{"formula": "Ba2O6SnTi", "sg": "Pmm2, No. 25", "xc": "revPBE", "calculated E_g^dir [eV]": 2.252}
{"formula": "Si9Sn", "sg": "I-4, No. 82", "xc": "HSE06@PBE", "calculated E_g^dir [eV]": 1.764}
{"formula": "CdO4Sn3", "sg": "P4mm, No. 99", "xc": "rev-vdW-DF2", "calculated E_g^dir [eV]": 1.216}
{"formula": "perovskite KMgF3", "sg": "Pm-3m", "case": "+1.5% uniaxial strain along [110]", "xc": "PBEsol", "calculated E_g^dir [eV]": 7.356}
{"formula": "Ga3InO6", "sg": "R3, No. 146", "xc": "HSE06@PBE", "calculated E_g^dir [eV]": 3.507, "expt.": "In0.5Ga1.5O3 (alloy, monoclinic beta-Ga2O3 type (dominant), C2/m): band gap = 4.55 eV (film)"}
{"formula": "S4Se3Zn7", "sg": "R3m, No. 160", "case": "R3m-ordered, unlike-pair fraction 43%", "xc": "PBE", "calculated E_g^dir [eV]": 1.369}
{"formula": "La2O6PbTi", "sg": "R32, No. 155", "case": "at a pressure of 6 GPa", "xc": "r2SCAN+rVV10", "calculated E_g^dir [eV]": 1.595}
{"formula": "rock salt BrNa", "case": "(001) in-plane biaxial strain of -3.6%", "xc": "HSE06@PBE", "calculated E_g^dir [eV]": 5.481, "expt.": "unstrained BrNa (rock-salt, Fm-3m): band gap = 7.5 eV (approximate)"}
{"formula": "O3W", "sg": "Pm-3m, No. 221", "case": "(110)-plane biaxial strain: +2%, cell clamped out of plane", "xc": "PBE0@PBE", "calculated E_g^dir [eV]": 3.656, "expt.": "unstrained O3W (P21/c): smallest direct gap = 3.5 eV (direct optical gap, photoelectrochemical)"}
{"formula": "Cl4Zr", "sg": "P2/c, No. 13", "case": "(010) in-plane biaxial strain of +1.2%", "xc": "HSE06@PBE", "calculated E_g^dir [eV]": 5.218}
{"formula": "Ge2MgO6Zn", "sg": "R3, No. 146", "xc": "HSE06@PBE", "calculated E_g^dir [eV]": 4.941}
{"formula": "Ag2K3O2Rb3", "sg": "P-4m2, No. 115", "xc": "PBE0@PBE", "calculated E_g^dir [eV]": 2.205}